First-principles data

PBE+D3 predicts that InAlGa2O6 in R3 (remark: doubtful) has a hole effective mass m_h* harmonically averaged over directions of 1.624 mₑ.
DFT-PBE predicts that SnSiGeO6 in P1 (remark: doubtful) has a hole effective mass m_h* harmonically averaged over directions of 3.872 mₑ.
PBE+D3(BJ) predicts that Hf2N2ClBr in R3m, No. 160 has a hole effective mass m_h* harmonically averaged over directions of 1.103 mₑ, a G_Hill of 25.60 GPa, a Young's modulus (Voigt–Reuss–Hill average) of 66.64 GPa, an elastic constant C11 of 182.9 GPa and an elastic constant C12 of 86.04 GPa.
DFT (LDA) predicts that WS2 in P63/mmc, No. 194 has a hole effective mass m_h* harmonically averaged over directions of 0.630 mₑ. In the lab, WS2 (single-layer 2H, P63/mmc) shows a hole mass of 0.45 m_e (monolayer, doped, 85 K, ARPES).
DFT-PBE predicts that Ba2SrCaTi4O12 in Imm2, No. 44 has a hole effective mass m_h* harmonically averaged over directions of 1.198 mₑ.
DFT (LDA) gives Sn2ZrTiO6 in P4mm a hole effective mass m_h* harmonically averaged over directions of 0.482 mₑ.
rVV10 predicts that a sheet of Ge2SSe in Pmc21 (3 layers) has a hole effective mass m_h* harmonically averaged over directions of 0.580 mₑ.
DFT-PBEsol gives In2AlGaO6 in R3, No. 146 (remark: doubtful) a hole effective mass m_h* harmonically averaged over directions of 1.937 mₑ.
DFT-PBEsol gives LiY3S3Se2 in P-62m, No. 189 (remark: doubtful) a hole effective mass m_h* harmonically averaged over directions of 0.894 mₑ.
DFT-PBEsol predicts that TiC2O6 in C222, No. 21 has a hole effective mass m_h* harmonically averaged over directions of 1.994 mₑ and a highest Gamma-point phonon wavenumber of the calculated cell of 1228 cm^-1.
MS2 gives Ga4Al2AsP5 in P1, No. 1 a hole effective mass m_h* harmonically averaged over directions of 0.332 mₑ.
DFT-PBEsol predicts that TlInBi2F8 in Cm, No. 8 has a hole effective mass m_h* harmonically averaged over directions of 1.522 mₑ.
revPBE predicts that cubic ZnIn2S4 in Fd-3m has a hole effective mass m_h* harmonically averaged over directions of 1.028 mₑ.
DFT-PBEsol predicts that MgCd2Te2S in Imm2, No. 44 (remark: doubtful: it relaxed to a cell whose proportions differ from the given one's by over 8%) has a hole effective mass m_h* harmonically averaged over directions of 0.566 mₑ and a mixing energy relative to MgCd2S3 and MgCd2Te3 in the Imm2 structure of 3.848 meV per atom.
r2SCAN+D3(BJ) gives Ga2SeS in P63mc, No. 186 a hole effective mass m_h* harmonically averaged over directions of 0.404 mₑ.
r2SCAN+rVV10 gives a 2D form of W2S3Se in Cm, No. 8 (thickness of 2 layers) a hole effective mass m_h* harmonically averaged over directions of 0.977 mₑ.
DFT-PBE gives Mg2CdZnS4 in P3m1, No. 156 a hole effective mass m_h* harmonically averaged over directions of 0.592 mₑ, a G_Hill of 20.42 GPa, a Young's modulus (Voigt–Reuss–Hill average) of 54.79 GPa, an elastic constant C11 of 86.33 GPa and an elastic constant C12 of 46.07 GPa.
revPBE gives Li3InCo2O6 in C2/m, No. 12 (remark: doubtful) a hole effective mass m_h* harmonically averaged over directions of 4.243 mₑ.
DFT-r2SCAN predicts that HfGeO4 in Cmmm has a hole effective mass m_h* harmonically averaged over directions of 1.657 mₑ.
r2SCAN+D3(BJ) predicts that a 2D form of β-GaSe (thickness of 3 layers) has a hole effective mass m_h* harmonically averaged over directions of 4.624 mₑ.
DFT-r2SCAN predicts that SnHf2SiO8 in Imm2, No. 44 has a hole effective mass m_h* harmonically averaged over directions of 1.730 mₑ and a mixing energy relative to SnSi3O8 and SnHf3O8 in the Immm structure of 75.45 meV per atom.
DFT-r2SCAN gives MgAlInS4 in Imma, No. 74 a hole effective mass m_h* harmonically averaged over directions of 0.848 mₑ.
DFT-r2SCAN predicts that Ca3AsPO8 in R3m, No. 160 (remark: doubtful) has a hole effective mass m_h* harmonically averaged over directions of 2.451 mₑ.
DFT-PBE predicts that Li12Cl9I2Br in C2/m has a hole effective mass m_h* harmonically averaged over directions of 0.670 mₑ and a mixing energy relative to Li4Cl3Br and Li4Cl3I in the R-3m structure of 0.959 meV per atom.
DFT-PBEsol predicts that SnBiSbTe4 in R3m, No. 160 (remark: doubtful: the gap is so narrow that the bands may be inverted) has a hole effective mass m_h* harmonically averaged over directions of 0.068 mₑ.
DFT-r2SCAN predicts that Y3InGa2N6 in Cm, No. 8 has a hole effective mass m_h* harmonically averaged over directions of 0.661 mₑ.
WC gives Sn3PbF8 in Pm-3m, No. 221 a hole effective mass m_h* harmonically averaged over directions of 2.833 mₑ.
DFT-PBE gives Rb4MoS4 in P-43m a hole effective mass m_h* harmonically averaged over directions of 2.420 mₑ and a max. atomic spin moment m_s of 1.394 μB.
RPBE gives K2ReICl5 in I4mm, No. 107 (remark: doubtful) a hole effective mass m_h* harmonically averaged over directions of 1.881 mₑ.
PBE+D3(BJ) predicts that S in P3221, No. 154 has a hole effective mass m_h* harmonically averaged over directions of 0.761 mₑ.
DFT-PBE predicts that Hf4SnGeSi2O16 in P-4m2, No. 115 (remark: doubtful) has a hole effective mass m_h* harmonically averaged over directions of 3.073 mₑ.
DFT-r2SCAN predicts that ScGaY2N4 in Pm, No. 6 (remark: doubtful) has a hole effective mass m_h* harmonically averaged over directions of 1.429 mₑ.